Simulation summary

| Compound | Symmetry | Method | Remark | Result | experiment |
|---|---|---|---|---|---|
| orthorhombic Cs₂Mn₃S₄ | #72 | r²SCAN+rVV10 and HSE06 | - | high-frequency relative permittivity 4.30; ionic part of the relative permittivity 3.13; RI 2.07; optical birefringence 0.133; reflectance R (hν < Eg) 0.122; electronic polarizability 29.0 Å³ per formula unit | - |
| monoclinic BiTeO₄ | #5 | r2SCAN | - | high-frequency relative permittivity 5.31; ionic part of the relative permittivity 33.9; RI 2.30; optical birefringence 0.165; reflectance R (hν < Eg) 0.156; electronic polarizability 11.8 Å³ per formula unit | - |
| trigonal La₂Bi₄O₉ | #165 | r2SCAN | has imaginary modes | high-frequency relative permittivity 5.50; RI 2.34; optical birefringence 0.044; reflectance R (hν < Eg) 0.162; electronic polarizability 36.0 Å³ per formula unit; maximum polar-mode LO frequency ωLO 585 cm⁻¹ | - |
| monoclinic Ho₂NiB₄O₁₀ | #14 | HSE06 | - | high-frequency relative permittivity 3.42; RI 1.85; optical birefringence 0.043; reflectance R (hν < Eg) 0.089; electronic polarizability 16.1 Å³ per formula unit | - |
| MnIn2Se2S2 | C2 | HSE06 | - | high-frequency relative permittivity 5.75; RI 2.40; optical birefringence 0.038; reflectance R (hν < Eg) 0.169; electronic polarizability 26.7 Å³ per formula unit | - |
| orthorhombic CdC₁₀N₂H₈I₂ | #65 | r²SCAN and r²SCAN+rVV10 | has imaginary modes | high-frequency relative permittivity 3.45; ionic part of the relative permittivity 1.52; RI 1.86; optical birefringence 0.262; reflectance R (hν < Eg) 0.090; electronic polarizability 34.1 Å³ per formula unit | - |
| tetragonal K₃PtH₅ | #127 | HSE06 | - | high-frequency relative permittivity 2.96; RI 1.72; optical birefringence 0.041; reflectance R (hν < Eg) 0.070; electronic polarizability 14.6 Å³ per formula unit | - |
| monoclinic BaAg₂GeSe₂S₂ | #5 | r²SCAN and r²SCAN+rVV10 | - | high-frequency relative permittivity 6.55; ionic part of the relative permittivity 5.88; RI 2.56; optical birefringence 0.219; reflectance R (hν < Eg) 0.192; electronic polarizability 30.8 Å³ per formula unit | - |
| Na3Al(HPO4)(PO4)(OH) | C2/m | r2SCAN | - | high-frequency relative permittivity 2.33; ionic part of the relative permittivity 4.90; RI 1.52; optical birefringence 0.032; reflectance R (hν < Eg) 0.043; electronic polarizability 13.7 Å³ per formula unit | - |
| La3Re2O9 | P-1 | r2SCAN | - | high-frequency relative permittivity 6.10; ionic part of the relative permittivity 19.3; RI 2.47; optical birefringence 0.219; reflectance R (hν < Eg) 0.180; electronic polarizability 29.3 Å³ per formula unit | - |
| monoclinic MgRuO₄ | #13 | HSE06 | - | high-frequency relative permittivity 6.53; RI 2.55; optical birefringence 0.530; reflectance R (hν < Eg) 0.191; electronic polarizability 9.95 Å³ per formula unit | - |
| X2-Y₂SiO₅ | #15 | HSE06 | - | high-frequency relative permittivity 3.16; RI 1.78; optical birefringence 0.023; reflectance R (hν < Eg) 0.079; electronic polarizability 10.7 Å³ per formula unit | electronic permittivity = 3.12 (middle principal value, infrared generalized ellipsometry), refractive index = 1.8 (monoclinic C, single crystal) |
| orthorhombic Mg₂MnSe₃ | #44 | r²SCAN+rVV10 and HSE06 | - | high-frequency relative permittivity 4.58; ionic part of the relative permittivity 2.37; RI 2.14; optical birefringence 0.012; reflectance R (hν < Eg) 0.132; electronic polarizability 20.0 Å³ per formula unit | - |
| Rb2MnCl6 | Fm-3m | r²SCAN+U+rVV10 and HSE06 | - | high-frequency relative permittivity 3.40; ionic part of the relative permittivity 2.11; RI 1.84; optical birefringence 0.000; reflectance R (hν < Eg) 0.088; electronic polarizability 24.6 Å³ per formula unit | - |
| monoclinic Ag₂PO₃F | #15 | HSE06 | - | high-frequency relative permittivity 3.10; RI 1.76; optical birefringence 0.055; reflectance R (hν < Eg) 0.076; electronic polarizability 9.23 Å³ per formula unit | - |
| rhombohedral LaAlO₃ | - | r2SCAN | - | high-frequency relative permittivity 4.40; ionic part of the relative permittivity 22.5; RI 2.10; optical birefringence 0.012; reflectance R (hν < Eg) 0.126; electronic polarizability 6.91 Å³ per formula unit | electronic permittivity = 4.51 (perovskite, single crystal, FTIR reflectivity with factorized TO-LO fit), refractive index = 2 (at 1240 nm, spectroscopic ellipsometry) |
| MnGeOTe | P21/m | HSE06 | - | high-frequency relative permittivity 9.39; RI 3.06; optical birefringence 0.414; reflectance R (hν < Eg) 0.258; electronic polarizability 13.5 Å³ per formula unit | - |
| cryolite-type Na₃ScF₆ | - | r2SCAN | - | high-frequency relative permittivity 1.98; RI 1.41; optical birefringence 0.008; reflectance R (hν < Eg) 0.029; electronic polarizability 7.60 Å³ per formula unit; maximum polar-mode LO frequency ωLO 590 cm⁻¹ | refractive index = 1.368 (β, at 589 nm, in the basal plane) |
| 21R-SiC | R3m | r2SCAN | - | high-frequency relative permittivity 6.60; ionic part of the relative permittivity 3.31; RI 2.57; optical birefringence 0.033; reflectance R (hν < Eg) 0.193; electronic polarizability 3.21 Å³ per formula unit | SiC (21-layer polytype, R3m): size of the birefringence = 0.0382 (doped, at 584 nm, interference fringes in a prism); SiC (phase not stated): electronic permittivity = 6.7 (table mostly at 300 K); SiC (wurtzite, P63mc): refractive index = 2.648 (at 589.5 nm) |
| orthorhombic Ga₂SnO₄ | #40 | r2SCAN | - | high-frequency relative permittivity 3.93; ionic part of the relative permittivity 11.0; RI 1.98; optical birefringence 0.081; reflectance R (hν < Eg) 0.108; electronic polarizability 12.3 Å³ per formula unit | - |
| K3GaO3 | C2/m | r2SCAN | - | high-frequency relative permittivity 2.76; ionic part of the relative permittivity 5.42; RI 1.66; optical birefringence 0.067; reflectance R (hν < Eg) 0.062; electronic polarizability 10.9 Å³ per formula unit | - |
| weberite-type Na₂ZnAlF₇ | - | HSE06 | - | high-frequency relative permittivity 1.91; RI 1.38; optical birefringence 0.004; reflectance R (hν < Eg) 0.026; electronic polarizability 7.29 Å³ per formula unit | - |
| antifluorite K₂Te | - | r²SCAN and r²SCAN+rVV10 | - | high-frequency relative permittivity 3.24; ionic part of the relative permittivity 2.17; RI 1.80; optical birefringence 0.000; reflectance R (hν < Eg) 0.082; electronic polarizability 13.7 Å³ per formula unit | - |
| Ba2Ag2ZnO2Se2 | Cmce | HSE06 | - | high-frequency relative permittivity 5.81; RI 2.41; optical birefringence 0.006; reflectance R (hν < Eg) 0.171; electronic polarizability 27.2 Å³ per formula unit | - |
| CdSbS2Cl | Pnma | r2SCAN | - | high-frequency relative permittivity 7.07; ionic part of the relative permittivity 24.5; RI 2.66; optical birefringence 0.514; reflectance R (hν < Eg) 0.206; electronic polarizability 19.1 Å³ per formula unit | - |
| Ga2Al4O9 | P-3c1 | HSE06 | - | high-frequency relative permittivity 3.30; RI 1.82; optical birefringence 0.014; reflectance R (hν < Eg) 0.084; electronic polarizability 13.8 Å³ per formula unit | - |
| Li2MnF6 | P-3m1 | r²SCAN+U and HSE06 | - | high-frequency relative permittivity 2.45; ionic part of the relative permittivity 4.84; RI 1.56; optical birefringence 0.023; reflectance R (hν < Eg) 0.048; electronic polarizability 7.03 Å³ per formula unit | - |
| monoclinic Fe₂PdO₅ | #15 | r²SCAN+U and HSE06 | - | high-frequency relative permittivity 7.55; ionic part of the relative permittivity 9.21; RI 2.75; optical birefringence 0.210; reflectance R (hν < Eg) 0.218; electronic polarizability 13.9 Å³ per formula unit | - |
| tetragonal RuGa₃ | #136 | r2SCAN | - | high-frequency relative permittivity 17.8; ionic part of the relative permittivity 16.4; RI 4.22; optical birefringence 0.128; reflectance R (hν < Eg) 0.381; electronic polarizability 14.2 Å³ per formula unit | - |
| monoclinic Sr₂BiSbO₆ | #12 | r2SCAN | - | high-frequency relative permittivity 4.61; ionic part of the relative permittivity 23.2; RI 2.15; optical birefringence 0.054; reflectance R (hν < Eg) 0.133; electronic polarizability 19.3 Å³ per formula unit | - |
| monoclinic Bi₂TeO₆ | #14 | HSE06 | - | high-frequency relative permittivity 3.99; RI 2.00; optical birefringence 0.114; reflectance R (hν < Eg) 0.111; electronic polarizability 17.4 Å³ per formula unit | - |
| CaMnF4 | I4/mcm | r²SCAN+U and HSE06 | has imaginary modes | high-frequency relative permittivity 2.25; RI 1.50; optical birefringence 0.000; reflectance R (hν < Eg) 0.040; electronic polarizability 5.36 Å³ per formula unit; maximum polar-mode LO frequency ωLO 486 cm⁻¹ | - |